DFT results

Ba2Ni3PtP8 (P-4m2) by SevenNet-l3i5 (machine-learned potential) → elastic constant C11 104.6 GPa, elastic constant C12 111.3 GPa, elastic constant C13 73.00 GPa, elastic constant C33 130.1 GPa, elastic constant C44 34.77 GPa
TaNb2WTe8 (P-6m2) by rev-vdW-DF2 → density of states within about 0.4 eV of the Fermi level 0.638 states/eV per atom
UAsTe (P4/nmm, No. 129), +1.5% (001) biaxial strain by AM05 → density of states within about 0.2 eV of the Fermi level 2.801 states/eV per atom, spin polarisation near the Fermi level 87.11 %, largest spin moment on one atom 2.037 μB, energy relative to the unstrained cell 3.338 meV/atom, mean in-plane stress, positive in tension 1.655 GPa; vs experimental value: unstrained UAsTe (I4/mmm): ordered moment = 1.59 μB (for U, at liquid helium temperature, by neutron diffraction)
SiCoGe (Pnma, No. 62) by MACE-MPA-0 (machine-learned potential) (remark: without LO-TO splitting) → top optical phonon 347 cm-1
Hf4B2GeZn (P-6m2, No. 187) by mBEEF → density of states within about 0.2 eV of the Fermi level 0.582 states/eV per atom
GaPt4Mg3 (P4/mmm, No. 123) by DFT (LDA) → density of states within about 0.2 eV of the Fermi level 0.271 states/eV per atom
C20H16 (P-1), at 1.5 GPa by HLE16 (remark: doubtful) → hole mass (harmonic mean over directions) 3.548 m_e
hcp Ni (P63/mmc, No. 194), -1% (10-10) biaxial strain by DFT-r2SCAN → density of states within about 0.2 eV of the Fermi level 1.605 states/eV per atom, mean Fermi velocity 2.443 10⁵ m/s, spin polarisation near the Fermi level -82.11 %, largest spin moment on one atom 0.743 μB, energy relative to the unstrained cell 3.423 meV/atom, mean in-plane stress, positive in tension -4.127 GPa; vs experimental value: unstrained Ni (Fm-3m): ordered moment = 0.6 μB (for Ni, reduced to saturation at 0 K)
AlB2-type CrB2, (0001) in-plane biaxial strain of +3%, no out-of-plane cell relaxation by DFT (LDA) → net moment 0.08 μB/atom
AlFeRuTi (F-43m, No. 216) by DFT-r2SCAN → net moment 0.23 μB/atom
AlSc4AgSe8 (P-42m, No. 111), -2.4% axial strain in the [100] direction by DFT-PBEsol → calculated smallest direct gap 1.577 eV
TaP (I41md, No. 109), +3% (100) biaxial strain by MACE-MPA-0 (machine-learned potential) → energy relative to the unstrained cell 29.54 meV/atom, mean in-plane stress, positive in tension 9.551 GPa